O1-NiO2 in P-3m1, trigonal was studied in revPBE, where its theoretical minimum direct band gap equals 1.019 eV. Neutral antisite Ge on the Si sublattice (site 1 of 2) in Ge1 N4 Si1 Sn1 in Pm, monoclinic (supercell size: 28 atoms, reference: pure elements) was studied in PBE, where its formation enthalpy equals 2.30 eV. Within PBEsol, a film with its surfaces parallel to the (110) planes of intermetallic CoFe (≈10 Å thick, Fe → Al substitution at the outermost Fe sites) is found to have a mean NN distance of 2.374 angstrom, a vertical distance between the top and bottom atoms of 8.133 angstrom and a substituent–host NN distance in the slab of 2.437 angstrom. rock-salt InN(001) surface (d_slab = 16.3 Å) was studied in WC, where its theoretical band gap Eg equals 0.00 eV. Measurements on bulk InN (phase not stated) find a band gap of 0.7 eV (approximate, revised value). Within PBE, intermetallic CoCu2(11-20) surface in P-3m1, trigonal (d_slab = 3.7 Å) is found to have a theoretical band gap Eg of 0.00 eV. Within HSE06@PBE, a freestanding sheet of Pd2 Pt2 S4 Se3 Te1 (remark: doubtful) is found to have a conduction band minimum below the vacuum level of 3.79 eV. MgAl in R-3m was studied in SevenNet-0 (machine-learned potential), where its ΔEf equals 0.03 eV/atom. Fe2Si (iron silicide) in P-3m1, trigonal was studied in PBE, where its ΔEf equals -0.36 eV/atom. Experimentally, Fe2Si (phase not stated) has a formation enthalpy of -77.9 kJ/mol. intermetallic CoAgCu in I4mm, tetragonal was studied in MACE-MPA-0 (machine-learned potential), where its bulk elastic modulus equals 120 GPa. Neutral antisite Sc on the In sublattice in Sc3In2N5 (scandium indium nitride) in C2/m, monoclinic (supercell size: 30 atoms, reference: pure elements) was studied in PET-OMAD-S (machine-learned potential), where its formation enthalpy equals -4.57 eV. A freestanding sheet of α-SnO in P4/nmm, tetragonal (1-layer-thick film) was studied in LDA, where its cleavage energy equals 0.52 J/m². Within SevenNet-l3i5 (machine-learned potential), L12 TiZn3 in Pm-3m, cubic is found to have a ΔEf of -0.22 eV/atom. A freestanding sheet of Hf4 S3 Se4 Te1 was studied in PBE, where its ΔE_mix vs. isostructural 2D Hf4S3Se5 and 2D Hf4S3Te5 equals 2.441 meV/atom. Within PBEsol, the (110) surface of Pb2SSe in P4/mmm (9.0 Å film) is found to have a conduction band minimum below the vacuum level of 3.74 eV. Within PBE+D3(BJ), vanadium on the Sn site in S3 Se1 Sn1 Ti1 in P3m1, trigonal (1 of 4 replaced) is found to have a net magnetic moment of the simulation cell (spin only) of 0.999 μB and a largest on-site spin moment of 1.003 μB. SnMoS4 (tin molybdenum sulfide) in Cm, monoclinic was studied in PBE+D3(BJ), where its density of electronic states g(E) within roughly 0.2 eV on either side of the Fermi level equals 0.335 states/eV per atom. Within PBEsol, MoW3S8 in R3m is found to have an electron effective mass of 0.63 m0. Within PBE, Al3 As1 In2 Sb4(11-20) surface in R3m, rhombohedral (d_slab = 6.7 Å) is found to have a mean NN distance of 2.672 angstrom, a film thickness t from the outermost nuclear positions of 5.281 angstrom and a minimum atomic pair distance r_min of 2.495 angstrom. Within LAK, Ge4 Si1 in P-1, triclinic is found to have a theoretical largest spacing between adjacent energy levels near the Fermi level of 0.878 eV and a theoretical gap between the highest occupied and lowest unoccupied levels of 0.878 eV. Experimentally, Ge0.8Si0.2 (alloy, Fd-3m) has a band gap of 0.86 eV (single crystal). Within optB86b-vdW, the (11-20) surface of Cd2MgS3 in P3m1 (4.1 Å film) is found to have a theoretical minimum direct band gap of 2.465 eV. Within PBE+D3(BJ), MgZnCl4 in C2/m is found to have a mean interlayer d-spacing of 5.843 angstrom. L10 MnGa in P4/mmm, tetragonal was studied in revPBE, where its density of electronic states g(E) within roughly 0.2 eV on either side of the Fermi level equals 0.469 states/eV per atom, its average Fermi velocity equals 5.251 10⁵ m/s, its spin polarization near the Fermi level equals -27.99 % and its largest on-site spin moment equals 2.563 μB. Li6 S3 Sb2 Se3 in P1, triclinic was studied in PBE, where its harmonic mean of the directional hole effective masses equals 1.143 m0 and its mixing energy relative to Li3SbS3 and Li3SbSe3 in the R-3 structure equals 4.016 meV/atom. Within PBEsol, beta-brass (CuZn) in Pm-3m is found to have a density of electronic states g(E) within roughly 0.2 eV on either side of the Fermi level of 0.244 states/eV per atom and an average Fermi velocity of 13.49 10⁵ m/s. B on the Si site in O4 Si1 Ti1 in P321, trigonal (1 of 6 replaced) was studied in PBEsol, where its ΔE_sub equals 4.22 eV. Cu1 La1 O1 Se1 in P4/nmm, tetragonal was studied in MACE-MPA-0 (machine-learned potential), where its average volume per atom equals 18.4 A^3/atom. As measured, it has a volume of 18.19 Å³/atom (diffraction). Within PBEsol, intermetallic AuAlSn2(11-20) surface in P-3m1, trigonal (d_slab = 4.5 Å) is found to have an E_vac − EF of 4.39 eV. Within r2SCAN, MgAg2Cd in Fm-3m is found to have a density of electronic states g(E) within roughly 0.2 eV on either side of the Fermi level of 0.249 states/eV per atom and an average Fermi velocity of 14.40 10⁵ m/s. alpha-CuInSe2(110) surface (d_slab = 6.2 Å) was studied in HSEsol, where its theoretical minimum direct band gap equals 1.831 eV. In experiments on bulk CuInSe2 (chalcopyrite, I-42d), the band gap is 1.02 eV. Al on the Ge site (site 4 of 4) in Ge1 Pt2 Si1 in Pm, monoclinic (1 of 8 replaced) was studied in PBEsol, where its ΔE_sub equals -1.21 eV. Al5In3Ga4As12 (aluminum indium gallium arsenide) in P1, triclinic was studied in PBE+D4 (remark: doubtful: it includes the strain energy of another functional's geometry), where its mixing energy relative to In2GaAs3 and Al2GaAs3 in the Cm structure equals 4.387 meV/atom. Within r2SCAN, Cu2 Ge1 Se3(010) surface in Cc, monoclinic (d_slab = 11.9 Å) is found to have a theoretical band gap Eg of 0.31 eV. Measurements on bulk Cu2 Ge1 Se3 (Cc) find a band gap of 0.81 eV (300 K, optical absorption edge).